Calculated properties

monoclinic ordered Sn₀.₂₅Ge₀.₇₅S [Cm] | PBE (remark: doubtful: it relaxed to a cell whose proportions differ from the given one's by over 8%) | volume: 23.7 Å³/atom
tetragonal Gd₂Ti₂O₅Se₂ [I4/mmm] | PBE+U | volume: 16.3 Å³/atom
Ruddlesden-Popper Sr₂ZrO₄ | RPBE | volume: 16.2 Å³/atom
orthorhombic ordered Sn₀.₇₅Si₀.₂₅O₂ [Cmmm], uniaxial strain ∥ [001]: +2% | PW91 | volume: 11.7 Å³/atom
KLaSn2O6 [Fm-3m] | r2SCAN | volume: 13.3 Å³/atom
cubic ordered SnSe₀.₂₅S₀.₇₅ [Pm3̄m] | revTPSS | volume: 24.9 Å³/atom
monoclinic Ge₂BiIn₃Te₈ [Pm] | PET-OMAD-S (machine-learned potential) (remark: doubtful: it relaxed to a cell whose proportions differ from the given one's by over 8%) | volume: 29.0 Å³/atom
rhombohedral Mg₂Cd₃SeTe₄ [R3m] | PET-OMAD-S+D3(BJ) (machine-learned potential) | volume: 31.3 Å³/atom
monoclinic Ru₂PtNiGe₄ [Pm], uniaxial strain ∥ [100]: -1% | MACE-MPA-0 (machine-learned potential) | volume: 15.3 Å³/atom
orthorhombic ordered Si₀.₅Ge₀.₅ [Imm2] | GFN1-xTB (tight binding) | volume: 23.1 Å³/atom
orthorhombic PtPd [Imma] | PBE | volume: 15.4 Å³/atom
hexagonal MnIn₂TiO₆ [P6̄m2], uniaxial strain ∥ [112̄0]: -1% | MACE-MPA-0 (machine-learned potential) | volume: 12.6 Å³/atom
hexagonal In₃V₃N₈ [P6̄], -0.8% equibiaxial strain in (0001) | PBE | volume: 15.1 Å³/atom
orthorhombic CdZnSnO₄ [Pmc2₁], 4 GPa | SevenNet-0 (machine-learned potential) | volume: 12.0 Å³/atom
hexagonal LaMn₃Si₂ [P6/mmm], non-spin-polarized | LDA | volume: 14.3 Å³/atom
monoclinic Pb₂SiN₄ [Cc] | PBE | volume: 14.0 Å³/atom
rhombohedral Ge₂Si₃C₃Sn₂ [R3m] | SevenNet-0 (machine-learned potential) | volume: 16.5 Å³/atom
CsCl-type SiRu, +1.6% equibiaxial strain in (001) | PBEsol | volume: 12.6 Å³/atom
InGaAl2N4 [P-4m2] | PET-MAD-S 1.6 (machine-learned potential) | volume: 11.8 Å³/atom
cubic AuCl [Fm3̄m] | revPBE | volume: 23.1 Å³/atom
monoclinic Mg₂GeSiN₄ [Pc], uniaxial strain ∥ [100]: -0.8% | PBEsol | volume: 11.2 Å³/atom
Sn4S5Se3 [Cm], at 4 GPa | PBE+D3(BJ) | volume: 21.7 Å³/atom
In2Ga3Al3N8 [Pm], -3% biaxial strain in the (001) plane | r2SCAN | volume: 11.5 Å³/atom
trigonal SrAs₂O₆ [P3̄1m] | LDA | volume: 12.2 Å³/atom
beta-brass (CuZn) | PBEsol | volume: 12.4 Å³/atom; vs experimental value: volume = 12.77 Å³/atom (diffraction)
ScGaAlN3 [I4mm], -1% biaxial strain in the (001) plane | PBEsol | volume: 9.7 Å³/atom
monoclinic Al₂TaNbO₈ [C2] | PBEsol | volume: 9.4 Å³/atom
orthorhombic SnSi₃C₂Ge₂ [Amm2] | PBEsol | volume: 16.3 Å³/atom
half-Heusler IrMnSb [F-43m] | CHGNet 0.3.0 (machine-learned potential) | volume: 19.4 Å³/atom
rhombohedral FeCoNi₆ [R3̄m] | PET-OMat-S (machine-learned potential) | volume: 11.0 Å³/atom
tetragonal CsAuBr₃ perovskite | r2SCAN | volume: 34.9 Å³/atom
Al2AsN [F-43m] | PET-OMAD-S (machine-learned potential) | volume: 16.3 Å³/atom